Simulation summary

We ran r²SCAN0 on C9H6FeO8 [P-1] (at 1.5 GPa) and found that its calculated band gap Eg is 4.70 eV.
We ran HSE06 hybrid DFT on SrLaPt2P2 [P-3m1] ((0001) biaxial strain, ε = +2%) and found that its calculated band gap Eg is 0.00 eV.
We ran GAM on BaLaP2O8 [P-3m1] (cell parameters taken from BaScP2O8) and found that its calculated band gap Eg is 0.00 eV.
When C12H24N2S2 [P-1] is calculated with HISS, the calculated band gap Eg is 3.38 eV.
When TiSnPtS6 [P3m1] (+1.6% biaxial strain in the (0001) plane) is calculated with HSE06 hybrid DFT, the calculated band gap Eg is 0.93 eV.
Experimentally, unstrained ZnS (sphalerite, F-43m) has a band gap of 3.6 eV. We ran HSE06 hybrid DFT on 15R-ZnS (uniaxial strain ∥ [0001]: -1.5%) and found that its calculated band gap Eg is 3.37 eV.
We ran HSE06+D3(BJ) on Hf2Zr2Se7Te [Cm] (+2% [001] uniaxial strain, lateral dimensions fixed) and found that its calculated band gap Eg is 0.42 eV.
When KInBiH [P3m1] is calculated with WC (remark: doubtful: the gap is so narrow that the bands may be crossed or inverted), the calculated band gap Eg is 0.05 eV.
We ran HSE06 hybrid DFT on Y3Pd2Al [P4/mmm] and found that its calculated band gap Eg is 0.00 eV.
When ordered Mg0.75Zn0.25O [Cmmm] (cell parameters taken from Mg3MnO4) is calculated with HSE06 hybrid DFT, the calculated band gap Eg is 5.02 eV.
In the lab, ScCuO2 (3-layer polytype, R-3m) shows an optical gap of 3.88 eV (powder, UV-vis absorption spectra). When 2H-ScCuO2 is calculated with HLE17, the calculated band gap Eg is 3.03 eV.
When ZnTiF6 [Fm-3m] (at 4 GPa) is calculated with GW (G0W0@r²SCAN), the calculated band gap Eg is 8.67 eV.
We ran HSE12s on C16H4I4N4 [P-1] (at 1.5 GPa) and found that its calculated band gap Eg is 1.71 eV.
When VCr2GaB4 [Pmmm] is calculated with DFT-LDA, the calculated band gap Eg is 0.00 eV.
We ran rVV10 on TiV3Te8 [R-3m] (↑↑↓ spin order) and found that its calculated band gap Eg is 0.00 eV.
We ran HSEsol on Sn2Te3 [R-3m] (cell parameters taken from Pt2Te3) and found that its calculated band gap Eg is 0.00 eV.
We ran HSEsol on Mg4IrPtAl2 [P-6m2] (+1% biaxial strain in the (0001) plane) and found that its calculated band gap Eg is 0.00 eV.
We ran TM on CrB3 [R-3m] and found that its calculated band gap Eg is 0.00 eV.
We ran HSE06 hybrid DFT on GaSbSe [Cm] (at 1 GPa) and found that its calculated band gap Eg is 1.67 eV.
When In2Ga3Al3As8 [P3m1] (P3m1 order with 30% unlike pairs) is calculated with r2SCAN meta-GGA, the calculated band gap Eg is 0.54 eV.
When Ni10HgAu [C2/m] is calculated with DFT (PBEsol), the calculated band gap Eg is 0.00 eV.
As measured, Xe (solid) at ambient pressure has a band gap of 9.28 eV (ionization to conduction band bottom). When Xe [Fm-3m] (at 4.5 GPa) is calculated with HSE06+D3, the calculated band gap Eg is 7.45 eV.
We ran PBEsol+DMFT on MnFe2Al4 [R-3m] (remark: not the ground state) and found that its calculated band gap Eg is 0.00 eV.
We ran DFT (PBEsol) on Os2BC3 [Fmm2] and found that its calculated band gap Eg is 0.00 eV.
When KCd2Mg2As3 [R-3m] is calculated with HSE06 hybrid DFT, the calculated band gap Eg is 0.52 eV.
We ran GW (G0W0@PBE) on In2GaAlO6 [Cm] (+1% biaxial strain in the (010) plane) and found that its calculated band gap Eg is 3.15 eV.
We ran HSE06 hybrid DFT on RuAuF6 [R-3m] and found that its calculated band gap Eg is 2.05 eV.
When HfZrTi6Mn4 [I4/mmm] (at 5 GPa) is calculated with r²SCAN+rVV10+SOC, the calculated band gap Eg is 0.00 eV.
We ran PBEsol+DMFT on Ni2SnSb [P-6m2] (+2.25% biaxial strain parallel to (11-20), zero out-of-plane strain) and found that its calculated band gap Eg is 0.00 eV.
When Hf4SnS4Se6 [P3m1] (uniaxial strain ∥ [1-100]: +1%) is calculated with HSE06 hybrid DFT, the calculated band gap Eg is 1.01 eV.
Experimentally, GaTe (P63/mmc) has a smallest direct gap of 1.45 eV (film, optical transmission). We ran rSCAN on hexagonal GaTe [P63/mmc] and found that its calculated band gap Eg is 0.51 eV.
When MnIr2Al4 [R-3m] is calculated with PBEsol+DMFT, the calculated band gap Eg is 0.00 eV.